Within r²SCAN+D3(BJ), V_Zn^{0} (6-fold site) in CaZn2 (space group P63/mmc, #194) (36-atom cell, Zn-rich) is found to have an E_f of 1.73 eV.
The (100) surface of Y2Pd2Ga (space group P4/mbm) (11.2 Å film) was studied in r²SCAN+D3(BJ)-ATM, where its DOS within ~0.2 eV of EF equals 0.581 states/eV per atom.
Within PET-OMat-S (machine-learned potential), the Mg3VRh4(110) surface (space group P4/mmm, #123) (8.6 Å film) is found to have a γ_surf of 1.58 J/m^2.
Within r²SCAN+D3(BJ)-ATM, the TaIrO4(100) surface (space group C2/m, #12) (11.9 Å film) is found to have a γ_surf of 1.71 J/m^2.
V_C^{0} (next to 3 Hf and 3 V) in HfV3Al2C2 (space group P3m1, #156) (32-atom cell) was studied in PBEsol, where its DOS within ~0.4 eV of EF equals 0.601 states/eV per atom.
Within HSE06, Sr4As2Te (space group Fd-3m, #227) is found to have an a-axis lattice constant of 13.26 angstrom.
Within MACE-MPA-0 (machine-learned potential), the Nb5Sn(100) surface (space group Cmmm, #65) (4.6 Å film) is found to have a γ_surf of 1.84 J/m^2.
Within PBEsol+SOC, MoTlOI4 (space group C2, #5) (remark: not the ground state) is found to have a maximum local spin moment of 0.665 μB and a max. abs. orbital moment on a single atom of 0.092 μB.
B2 RhGa (space group Pm-3m) was studied in PBEsol, where its enthalpy of formation equals -0.70 eV per atom. Measurements on it find a formation enthalpy of -146 kJ/mol (give or take 0.024, by direct synthesis calorimetry).
Within r2SCAN, Sc3PtGa2Al3 (space group P-62m, #189) is found to have an enthalpy of formation of -0.94 eV per atom.
Within PBEsol, Ca2Ag (space group I4/mcm, #140) is found to have an average volume per atom of 29.7 Å^3/atom.
the Mg2Y2Cu(100) surface (space group Ibam, #72) (6.4 Å film) was studied in HSE06, where its DOS within ~0.2 eV of EF equals 0.541 states/eV per atom.
Hf_Y in Y2ScAlN4 (space group C2/m, #12) (1 in 8) was studied in HSE06, where its calculated max. energy gap near EF equals 1.252 eV and its calculated energy separation between the highest filled and lowest empty states equals 0.000 eV.
The (110) surface of Mg2Rh3In (space group P4/mmm) (6.6 Å film) was studied in r2SCAN, where its DOS within ~0.2 eV of EF equals 0.648 states/eV per atom.
The (010) surface of CsTlF2 (space group C2/m) (8.3 Å film) was studied in HSE06, where its calculated minimum direct band gap equals 4.957 eV.
Ir substituting for V in LuVO4 (space group C2/c) (1 in 4) was studied in HSE06 (remark: doubtful: it includes the strain energy of another functional's geometry), where its substitution energy E_sub equals 8.37 eV.
Within PBEsol, In2Ge2O7 (space group I41/amd) is found to have a calculated max. energy gap near EF of 1.309 eV and a calculated energy separation between the highest filled and lowest empty states of 1.309 eV. Experimentally, In2Ge2O7 (C2/m) has a band gap of 4.43 eV.
the Cs2UO4(100) surface (space group I4/mmm, #139) (8.7 Å film) was studied in HSE06, where its calculated minimum direct band gap equals 3.439 eV.
MgSc2O (space group R3m, #160) was studied in MACE-MPA-0 (machine-learned potential), where its lowest zone-center optical phonon frequency (negative if imaginary) equals 86.33 1/cm.
Within HSE06, a 2D sheet of BiRhBr6 is found to have a calculated max. energy gap near EF of 2.825 eV and a calculated energy separation between the highest filled and lowest empty states of 2.825 eV.
Within PBEsol+DMFT, Mn_Ni in Fe2NiZnN (space group P4/mmm, #123) (25% Mn) is found to have a largest screened d-shell local moment in the paramagnetic phase of 2.940 μB and a maximum instantaneous local moment of a d shell of 3.247 μB.
Within r2SCAN, V_La^{0} in LaRh2P2 (space group P3221, #154) (30-atom cell) is found to have a mean radial displacement of the defect's first coordination shell (positive outward) of -0.035 angstrom and a largest displacement of a host atom of 0.120 angstrom.
RuCoCu2 (space group P4/mmm, #123) was studied in r2SCAN (remark: doubtful), where its shear modulus (VRH average) equals 49.15 GPa, its aggregate Young's modulus Y (VRH) equals 135.9 GPa, its c11 equals 284.1 GPa, its c12 equals 147.2 GPa, its c13 equals 159.0 GPa and its c33 equals 244.3 GPa.
the Nb3Si2(101) surface (space group P4/mbm, #127) (7.7 Å film) was studied in PBEsol, where its DOS within ~0.2 eV of EF equals 0.685 states/eV per atom.